Simulation summary

As measured, LiZnN (F-43m) has a band gap of 1.98 eV (photoacoustic spectroscopy). We ran r2SCANh on LiZnN (F-43m) and found that its computed electronic band gap is 1.78 eV. Experiment gives LaBr3 (P63/m) a band gap of 5.9 eV. When hexagonal LaBr3 (P63/m, #176) is calculated with RPBE (remark: it relaxed far from the starting structure), the computed electronic band gap is 3.41 eV.